DFT results

trigonal Ag4CuIn3 [No. 156], +1.6% biaxial strain in the (11-20) plane by HSE06 => calculated Eg 0.00 eV
monoclinic HfTa2Pt2S10 [No. 12] by LDA => volume 18.7 Å^3/atom
tetragonal Sr2RuPbO6 [No. 123] by LDA => density of states within about 0.2 eV of the Fermi energy 0.354 states/eV per atom, DOS spin polarization near EF -66.10 %, max. atomic spin moment ms 1.200 μB
monoclinic LuBiSi2O7 [No. 5] by rVV10 (remark: doubtful) => conduction-band effective mass 2.01 m_e
sulvanite-type Cu3TaS4 by PET-MAD-S 1.6 (machine-learned potential) => volume 20.8 Å^3/atom
hexagonal Fe2GaC [No. 194] by r²SCAN (remark: not the ground state) => density of states within about 0.2 eV of the Fermi energy 0.625 states/eV per atom, DOS spin polarization near EF -53.61 %, GH 85.19 GPa, E_VRH 221.4 GPa, stiffness matrix element C11 300.9 GPa, stiffness matrix element C12 122.6 GPa
LaMn2Si2N [Cmmm], +0.5% uniaxial strain along [100] by r²SCAN => density of states within about 0.4 eV of the Fermi energy 0.449 states/eV per atom, max. atomic spin moment ms 2.677 μB
monoclinic LiH3NBr [No. 4] by LDA (remark: doubtful) => harmonic mean of the directional hole effective masses 1.372 m_e
Y2ScGaN4 [C2/m] by PBEsol => conduction-band effective mass 0.27 m_e
Y5P4Sb [R-3m] by vdW-DF2 => calculated Eg 0.00 eV
tetragonal NiAg8 [No. 139] by PBEsol => bulk elastic modulus 126 GPa
orthorhombic CsY2Br7 [No. 65] by HSE06 => volume 36.5 Å^3/atom
hexagonal Hf3Rh2PdAl3 [No. 189] by PBEsol => volume 16.8 Å^3/atom
rhombohedral AuAg6 [No. 166] by EAM (force field) => volume 17.5 Å^3/atom
rhombohedral PtB [No. 166] by rev-vdW-DF2 => formation energy from the elements -0.15 eV atom⁻¹
HgMg3S3Te [R3m] by r²SCAN => conduction-band effective mass 0.17 m_e
orthorhombic AuPbBi [No. 70] by PBEsol => formation energy from the elements -0.05 eV atom⁻¹
rhombohedral Ag3NbSe3Te [No. 160] by PBEsol (remark: without LO-TO splitting) => highest Γ-point phonon frequency 283 1/cm
monoclinic Co3Pd8 [No. 12] by EAM (force field) => volume 13.9 Å^3/atom
α-Sr2CrO4, spins parallel by PBEsol => a-axis length 3.751 angstrom, c lattice constant 12.52 angstrom, ρ 5.489 g/cc, average distance from each atom to its closest neighbor 2.072 angstrom [expt.: Sr2CrO4 (I4/mmm): a = 3.819, c = 12.505 Å (powder XRD)]
Pb3Hg2Se2Te3 [Immm] by PBEsol => calculated Eg 0.00 eV
tetragonal IrNi5Cu4 [No. 123] by PBEsol => formation energy from the elements 0.05 eV atom⁻¹
triclinic C12H24N2S2 [No. 2], at 3 GPa by HSE06+D3(BJ) (remark: doubtful: the cell isn't fully relaxed) => volume 7.5 Å^3/atom
monoclinic TiPtTe4 [No. 10], at 2 GPa by r2SCAN+D3(BJ) => maximum distance from Ti to its first-shell neighbors 2.766 angstrom, dilatation ΔV/V -4.725 %